| Crystal | Symmetry | Theory | G [GPa] | Young's modulus [GPa] | Poisson's ratio | Crystallographic density Dx [g/cm³] | Bulk modulus (K) [GPa] | Elastic anisotropy index Aᵁ | lab value |
|---|---|---|---|---|---|---|---|---|---|
| tetragonal silver zinc gallium sulfide (AgZn2GaS4) | I-42m | r2SCAN | 28.2 | 75.1 | 0.33 | 4.42 | 74.5 | 0.85 | - |
| Mn2GeSe4 olivine | - | r2SCAN | 24.4 | 63.1 | 0.29 | 5.04 | 50.2 | 0.32 | Mn2GeSe4 (orthorhombic): density 5.062 g/cm³ (X-ray density from lattice parameters) |
| hexagonal strontium rhodium silicide (SrRh3Si2) | P6/mmm | r2SCAN | 87.6 | 222 | 0.27 | 7.52 | 156 | 0.11 | - |
| tetragonal Sc-Mg-Ir-In compound Sc2Mg2IrIn6 | P4/mmm | r2SCAN | 42.9 | 108 | 0.26 | 7.08 | 73.9 | 0.18 | - |
| tetragonal magnesium platinum phosphide (MgPt5P) | P4/mmm | r2SCAN | 81.8 | 218 | 0.33 | 16.1 | 218 | 0.62 | - |
| tetragonal ordered LaRh2In0.5Ga1.5 | P-4m2 | r2SCAN | 29.8 | 82.6 | 0.39 | 8.61 | 121 | 0.19 | - |
| hexagonal yttrium platinum gallium germanide (Y3PtGa3Ge2) | P-62m | r2SCAN | 36.0 | 95.3 | 0.32 | 7.59 | 89.6 | 3.4 | - |
| tetragonal Y-Pt-Zn compound Y2Pt9Zn | P4/mmm | r2SCAN | 71.0 | 190 | 0.34 | 16.9 | 199 | 0.34 | - |
| monoclinic NiMn(PO4)2 | P21/m | r²SCAN+U | 64.7 | 154 | 0.19 | 3.95 | 82.4 | 0.17 | - |
| orthorhombic Ca-Pt-Al compound Ca2Pt4Al3 | Cmce | r2SCAN | 44.2 | 118 | 0.34 | 9.76 | 124 | 0.74 | - |
| trigonal lanthanum magnesium nickel germanide (LaMgNi2Ge2) | P-3m1 | r2SCAN | 54.7 | 139 | 0.27 | 6.68 | 101 | 0.92 | - |
| tetragonal CuAlGeS4 | I-4 | r2SCAN | 33.6 | 83.1 | 0.24 | 3.44 | 52.8 | 0.77 | CuAlGeS4 (tetragonal): density 3.35 g/cm³ (directly measured) |
| orthorhombic Nb-Cu-Zn-Ga compound NbCuZnGa | Pmmm | r2SCAN | 81.3 | 207 | 0.27 | 8.33 | 149 | 0.33 | - |
| P2Se | P21/m | r²SCAN+rVV10 | 28.1 | 65.2 | 0.16 | 3.67 | 24.9 | 2.7 | - |
| cubic Ag3CrO4F | P-43m | r2SCAN | 6.3 | 18.3 | 0.46 | 5.97 | 76.4 | 0.43 | - |
| monoclinic Sc6SbP2Se3 | C2/m | r2SCAN | 56.2 | 138 | 0.23 | 4.60 | 84.7 | 0.32 | - |
| TiOCl | Pmmn | r²SCAN+U+rVV10 | 28.3 | 69.6 | 0.23 | 3.21 | 29.7 | 4.3 | density 3.14 g/cm³ (orthorhombic), bulk modulus 31 GPa (orthorhombic layered oxyhalide, ambient-pressure phase, 300 K, synchrotron x-ray powder diffraction) |
| rhombohedral yttrium gold aluminum germanide (Y2AuAl6Ge4) | R-3m | r2SCAN | 50.3 | 126 | 0.26 | 5.25 | 86.8 | 0.28 | - |
| tetragonal W-Cr-Pt compound WCrPt6 | P4/mmm | r2SCAN | 103 | 273 | 0.32 | 19.3 | 256 | 0.56 | - |
| tetragonal calcium magnesium palladium antimonide (Ca2MgPd3Sb4) | P-4m2 | r2SCAN | 19.7 | 54.5 | 0.38 | 6.52 | 74.8 | 0.47 | - |
| rhombohedral Sc-Pt-Al compound Sc4Pt2Al | R-3m | r2SCAN | 39.3 | 105 | 0.34 | 7.13 | 108 | 0.39 | - |
| triclinic AgS2O7 (silver(II) pyrosulfate) | P-1 | r2SCAN | 10.2 | 27.7 | 0.35 | 3.09 | 26.8 | 3.2 | - |
| tetragonal La-Y-Al compound La3YAl4 | P4/mmm | r2SCAN | 32.8 | 81.8 | 0.25 | 4.79 | 54.2 | 2.3 | - |
| tetragonal Zr-Cu-Au compound Zr2Cu2Au | P4/mbm | r2SCAN | 60.6 | 160 | 0.32 | 9.85 | 145 | 0.41 | - |